ScMg2Si2 in No. 127; DFT (PBE); computed band gap 0.00 eV
K2SrTe2 in No. 164; HSE06 hybrid DFT; computed band gap 2.91 eV
LiMn8Ge3 in Cmcm; r2SCAN meta-GGA; computed band gap 0.00 eV
Ba2LaOsO6 in No. 148; PBE0; computed band gap 2.85 eV
IrTeBr in No. 156; DD-r2SCANH with spin-orbit coupling; computed band gap 1.68 eV
K2Al2As2O7 in P-3m1; r2SCAN+rVV10; computed band gap 4.74 eV
Cs4BSe2I3 in No. 12; HSE06 hybrid DFT; computed band gap 4.37 eV
Cs2In2ClF5 in No. 107; HSE06 hybrid DFT; computed band gap 3.97 eV
K2HgSnTe4 in No. 121; HSE06 hybrid DFT; computed band gap 1.10 eV
Li2HfI6 in No. 149; HSE06 hybrid DFT; computed band gap 2.80 eV
Cs2KAuF6 in No. 123; HSE06 hybrid DFT; computed band gap 2.30 eV
rhombohedral perovskite CsGeI3; DD-r2SCANH with spin-orbit coupling; computed band gap 1.18 eV [measured: band gap 1.53 eV]
Ag2S in Cmcm; HSEsol; computed band gap 1.98 eV [measured: Ag2S (α, acanthite, P21/c): band gap 0.9 eV (300 K, direct)]
ordered AuTe0.5S0.5 in No. 31; HSE06 hybrid DFT; computed band gap 1.18 eV
NiCoF4 in No. 109; r2SCAN+U; computed band gap 3.97 eV
KGaCr2O8 in No. 12; HSE06 hybrid DFT; computed band gap 3.74 eV
Zr2Te3Cl4 in No. 8; r2SCAN+rVV10; computed band gap 1.44 eV
rutile-type ZrO2 in No. 136; r2SCAN meta-GGA; computed band gap 4.13 eV [measured: ZrO2 (phase not stated): band gap 5.8 eV]
stannite Cu2FeSnS4; HSE06 hybrid DFT; computed band gap 1.52 eV [measured: band gap 1.39 eV (tetragonal stannite, powder, UV-Vis-NIR absorption)]
TlIrTe2 in No. 164; HSE06 hybrid DFT; computed band gap 0.00 eV
ZrPtSi in No. 189; r2SCAN meta-GGA; computed band gap 0.00 eV
beta-KTe; HSE06 hybrid DFT; computed band gap 1.45 eV
La2PdH2O2 in No. 139; HSE06 hybrid DFT; computed band gap 1.11 eV
SrScO(BO3) in Pnma; DD-r2SCANH with spin-orbit coupling; computed band gap 7.55 eV
Sm2Ir2Cd in P4/mbm; r2SCAN meta-GGA (remark: 4f levels left out); computed band gap 0.00 eV
Hf2NbO5N in No. 7; HSE06 hybrid DFT; computed band gap 3.99 eV
Gd4Fe9Co5 in No. 166; r2SCAN meta-GGA; computed band gap 0.00 eV
K2SbF5 in No. 63; r2SCAN meta-GGA; computed band gap 5.29 eV
Cd3AsI3 in No. 6; r2SCAN+rVV10; computed band gap 1.42 eV
TaCoGe in No. 129; r2SCAN meta-GGA; computed band gap 0.00 eV
TiSi2S4Cl3 in Pmma; r2SCAN meta-GGA; computed band gap 0.67 eV
LiLaTiO4 in No. 40; DD-r2SCANH with spin-orbit coupling; computed band gap 7.02 eV